First-principles data

With HSE06@PBE, we obtain for the (11-20) surface of LaYO3 (space group P-3m1) (3.8 Å film) a computed energy gap of 4.26 eV. Calculations on SnGe4Si (space group Imm2) with AM05 yield a computed energy gap of 0.00 eV. When bulk TiSi2 (Fddd) is measured, the band gap is 0 eV (a metal, no gap). With DFT-PBEsol, we obtain for the (001) surface plane of C54 titanium disilicide (space group Fddd) (slab thickness = 4.2 Å) a computed energy gap of 0.00 eV. In the lab, PtBi (P63/mmc) shows a band gap of 0 eV (B8_1, a metal, no gap). With DFT-PBEsol, we obtain for NiAs-type platinum monobismuthide a computed energy gap of 0.00 eV. Calculations on the (100) surface plane of tetragonal HfSiSe (hafnium silicon selenide) (space group P4/nmm) (slab thickness = 5.4 Å) with DFT-PBEsol yield a computed energy gap of 0.00 eV. Calculations on the (100) surface plane of orthorhombic Ga2AlAsSb2 (space group Imm2) (slab thickness = 4.3 Å) with HSE06@PBE yield a computed energy gap of 1.42 eV. When bulk TiCo (Pm-3m) is measured, the band gap is 0 eV (a metal, no gap). With DFT (LDA), we obtain for the (110) surface plane of cubic TiCo (space group Pm-3m) (slab thickness = 6.2 Å) a computed energy gap of 0.00 eV. With PBEsol0, we obtain for orthorhombic ordered Ba0.5Sr0.5Hf0.5Ti0.5O3 (space group Pmm2) a computed energy gap of 4.80 eV.